DFT (PBE) gives monoclinic CsPb2Br2Cl3 (#15) a density of 4.93 g/cm³, an energy above competing phases of 6 meV/atom and a cohesive energy of 3.04 eV/atom. DFT (PBE) gives TiO2 (P6222) a volume of 20.1 Å³/atom. In the lab, TiO2 (P42/mnm) shows a volume of 10.40 Å³/atom (diffraction). HSE06 hybrid DFT gives monoclinic Na5AuBi2 (#12) a calculated least direct gap of 0.54 eV. r2SCAN+rVV10 gives tetragonal HgThTe (#129) a shear modulus of 20 GPa and a Young's modulus of 56 GPa. r2SCAN+U predicts that rhombohedral BaFeO3 (#166) (remark: the magnetic order is undecided) has a largest atomic moment of 3.73 μB and a magnetisation of 0.00 T. Measurements on BaFeO3 (cubic perovskite, Pm-3m) find a saturation moment per atom of 0.7 μB (powder, in a saturating field, magnetisation). r2SCANh predicts that cubic Hf3TiO8 (#215) has a calculated least direct gap of 4.96 eV, a density of 9.24 g/cm³ and an energy above competing phases of 34 meV/atom. r2SCAN+U gives rhombohedral AcCoO3 (#167) (spin polarization neglected) a bulk modulus of 194 GPa. r2SCAN meta-GGA gives NaAlF4 (Cmcm) a volume of 11.8 Å³/atom. Experiment gives NaAlF4 (Cmcm) a volume of 11.86 Å³/atom (293 K, diffraction). r2SCAN+rVV10 gives rhombohedral K3Au3P2 (#166) a formation energy of -0.54 eV/atom. r2SCAN+rVV10 gives monoclinic Ti5Sn2S12 (#12) a volume of 20.9 Å³/atom. a learned potential, on a structure that the potential relaxed and DFT didn't gives NiMoO4 (I41md) a volume by a learned potential, on a structure that it relaxed and DFT didn't of 10.63 Å³ per atom, a formation energy by a learned potential, on a structure that it relaxed and DFT didn't of -1.710 eV per atom and an energy above rivals by a learned potential, on a structure that it relaxed and DFT didn't of 82 meV per atom. As measured, NiMoO4 (C2/m) has a formation enthalpy of -1.816 eV/atom (298 K). PBE linear response, Monte Carlo predicts that LiMnNiSi (F-43m) (transition: Curie) has a Curie temperature by linear response of 1045 K. r2SCAN meta-GGA gives hexagonal Gd2CuSb2 (#194) a volume of 25.5 Å³/atom. DFT (PBE) predicts that hexagonal Ca5Ir3O12 (#189) has a largest atomic moment of 0.50 μB, a magnetisation of 0.00 T, a size of the spin polarisation at Fermi level of 0.0 % and a lead of parallel spins over the best other order of -26 meV per magnetic atom. a learned potential, on a structure that the potential relaxed and DFT didn't gives BaGe2S5 (Cm) a volume by a learned potential, on a structure that it relaxed and DFT didn't of 23.78 Å³ per atom, a formation energy by a learned potential, on a structure that it relaxed and DFT didn't of -1.000 eV per atom and an energy above rivals by a learned potential, on a structure that it relaxed and DFT didn't of 33 meV per atom. As measured, BaGe2S5 (Fd-3m) has a volume of 25.84 Å³/atom (diffraction). r2SCAN meta-GGA gives Be2B2O5 (Aea2) a volume of 7.2 Å³/atom.